Simulation summary

Within r2SCAN+SOC, Ti1 W1 in Fd-3m is found to have a volume of 16.0 Å³ per atom.
Ta2Pt3 in I4/mmm was studied in PET-OMat-S (machine-learned potential), where its volume equals 16.8 Å³ per atom.
Within r2SCAN meta-GGA, VCo2Zn in I4/mmm is found to have a volume of 11.5 Å³ per atom.
Br5 Ni1 Tl2 in I4mm was studied in MS1, where its volume equals 33.8 Å³ per atom.
In experiments on TiAl2 (Cmmm), the volume is 16.09 Å³/atom (diffraction). ZrGa2-type TiAl₂ was studied in HSE06 hybrid DFT, where its volume equals 15.7 Å³ per atom.
Se5 Te1 Zn6 in P3m1 was studied in r2SCAN meta-GGA, where its volume equals 23.7 Å³ per atom.
Within PET-OMAD-S (machine-learned potential), Ge2 La2 Sc1 Zr1 in Immm (P = 8 GPa) is found to have a volume of 22.2 Å³ per atom.
Experiment gives unstrained VNi3 (I4/mmm) a volume of 11.14 Å³/atom (diffraction). Within r2SCAN meta-GGA, D022 VNi₃ (uniaxial strain ε = -0.8% along [001]) is found to have a volume of 10.8 Å³ per atom.
Within r2SCAN+D3(BJ), InAlSe2Te in Cm is found to have a volume of 26.0 Å³ per atom.
Within GGA-PBEsol, Ca1 Pt2 Y1 in P4/mmm (uniaxial strain ε = -0.75% along [001]) is found to have a volume of 20.5 Å³ per atom.
S2 Zr1 in P6₃mc (uniaxial strain ε = +2% along [11-20]) was studied in r2SCAN+D3(BJ), where its volume equals 23.3 Å³ per atom.
Experimentally, unstrained Au2 Ti1 (I4/mmm) has a volume of 16.74 Å³/atom (diffraction). Within MACE-MPA-0 (machine-learned potential), Au2 Ti1 in I4/mmm (biaxially strained by -1.2% in the (100) plane) is found to have a volume of 17.1 Å³ per atom.
Within PET-MAD-S 1.6 (machine-learned potential), In3P2As in P-3m1 (+0.5% uniaxial strain along [0001]) is found to have a volume of 21.5 Å³ per atom.
Cd1 Te6 Zn5 in P3m1 was studied in r2SCAN meta-GGA, where its volume equals 29.7 Å³ per atom.
Al4 Ca1 Mg1 in F-43m was studied in mBEEF, where its volume equals 20.0 Å³ per atom.
Within r2SCAN meta-GGA, Ga2 In3 P2 Sb3 in R3m is found to have a volume of 28.9 Å³ per atom.
Within GGA-PBEsol, NiAs-type AlP (P = 2 GPa) is found to have a volume of 15.6 Å³ per atom.
Mg2 N4 Si1 Sn1 in I-42m (P = 10 GPa) was studied in GGA-PBEsol, where its volume equals 11.4 Å³ per atom.
Cu1 La1 P2 in I-4m2 was studied in r2SCAN meta-GGA, where its volume equals 19.3 Å³ per atom.
Ca1 H2 N4 Sr3 in P1 was studied in r2SCAN meta-GGA, where its volume equals 17.1 Å³ per atom.
C1 Si1 Ta2 in Pmc2₁ was studied in DFT-LDA, where its volume equals 13.4 Å³ per atom.
AlBNP in Pmc21 was studied in SCAN+rVV10, where its volume equals 11.5 Å³ per atom.
Within rVV10, Au1 Te2 Y1 in R3m is found to have a volume of 34.4 Å³ per atom.
Cd6 S4 Se1 Te1 in Cm was studied in PET-OMAD-S (machine-learned potential), where its volume equals 26.7 Å³ per atom.